Formula, Space group, Case, Theory, Remark, Highest-frequency Γ mode without LO–TO splitting [cm^-1], experimental value
tetragonal AlBP2, P-4m2, +0.5% (001) biaxial strain, r2SCAN meta-GGA, without LO-TO splitting, 669, -
rhombohedral Hg3ZnSTe3, R3m, -, SevenNet-0 (machine-learned potential), without LO-TO splitting, 255, -
trigonal SiSn, P3m1, -, GFN1-xTB (tight binding), without LO-TO splitting, 361, -
tetragonal LuCuOTe, P4/nmm, -, vdW-DF2, without LO-TO splitting, 482, -
trigonal Ba2SrAs2, P-3m1, -, AM05, without LO-TO splitting, 145, -
rhombohedral Zr4CN3, R-3m, external pressure of 3 GPa, r2SCAN meta-GGA, without LO-TO splitting, 603, -
phi-AgIn2, I4/mcm, -, HISS, without LO-TO splitting, 181, -
tetragonal CoNi5, P4/mmm, uniaxial strain ∥ [110]: -0.8%, MEAM (force field), without LO-TO splitting, 320, -
triclinic Pb2HfZrO6, P1, external pressure of 6 GPa, HSE06 hybrid DFT, without LO-TO splitting, 821, -
tetragonal SrMgTaPt2, I-4m2, -, HSE12s, without LO-TO splitting, 304, -
rhombohedral calcium zirconate, R-3c, -, r2SCAN+D3(BJ), without LO-TO splitting, 801, -
monoclinic Cu2CdIn2Se5, Cm, -, MACE-MPA-0+D3(BJ) (machine-learned potential), without LO-TO splitting, 224, -
tetragonal Zr2AuZn, P4/mmm, -, DFT (PBEsol), without LO-TO splitting, 187, -
cubic RaZrO3, Pm-3m, -, r2SCAN+D3(BJ)-ATM, without LO-TO splitting, 459, -
Zn2SbBr, I-42d, -, DFT (PBEsol), without LO-TO splitting, 241, -
LuCoPO, P4/nmm, +0.75% biaxial strain in the (001) plane, DFT (PBEsol), without LO-TO splitting, 557, -
cubic tin diselenide, Pa-3, -, DFT (PBEsol), without LO-TO splitting, 233, -
tetragonal Al4NSb3, I-42m, -, r2SCAN meta-GGA, without LO-TO splitting, 568, -
orthorhombic Li4CuNBrCl, Imm2, -0.5% (010) biaxial strain, r2SCAN meta-GGA, without LO-TO splitting, 785, -
tetragonal TiVCo2As2, P-4m2, -, PET-OMat-S (machine-learned potential), without LO-TO splitting, 292, -
tetragonal Hf3Mn2Pd, P4/mmm, -, SevenNet-0 (machine-learned potential), without LO-TO splitting, 188, -
tetragonal MoNi2Al, P4/mmm, applied [110]–[001] shear of +3%, HSE06 hybrid DFT, without LO-TO splitting, 341, -
cubic HfRuIrAl, F-43m, -, vdW-DF2, without LO-TO splitting, 242, -
trigonal Ti2Nb2VN5, P3m1, -, PET-OMAD-S (machine-learned potential), without LO-TO splitting, 642, -
rocksalt cesium fluoride, Fm-3m, +0.75% (001) biaxial strain, DFT (PBEsol), without LO-TO splitting, 120, "CsF (Fm-3m): highest zone-centre phonon 127 cm⁻¹ (film, far-infrared transmission)"
orthorhombic TiMoSi, Ima2, -, DFT (PBEsol), without LO-TO splitting, 472, -
SiC, P3m1, -, PET-OMat-S (machine-learned potential), without LO-TO splitting, 922, "SiC (3-layer polytype, F-43m): highest zone-centre phonon 795 cm⁻¹ (Raman)"
tetragonal LaScPt2Zn, I-4m2, +1.5% (001) biaxial strain, DFT (PBEsol), without LO-TO splitting, 243, -
cubic TiVW2, F-43m, -, PET-OMAD-S (machine-learned potential), without LO-TO splitting, 281, -
chalcopyrite GaAlAs2, -, -, r2SCAN meta-GGA, without LO-TO splitting, 365, -
orthorhombic CdZn3S2Se2, Amm2, -, PET-OMat-S (machine-learned potential), without LO-TO splitting, 285, -
Sr2MnO2Cl2, I4/mmm, -0.8% uniaxial strain along [001], PET-OMat-S (machine-learned potential), without LO-TO splitting, 496, -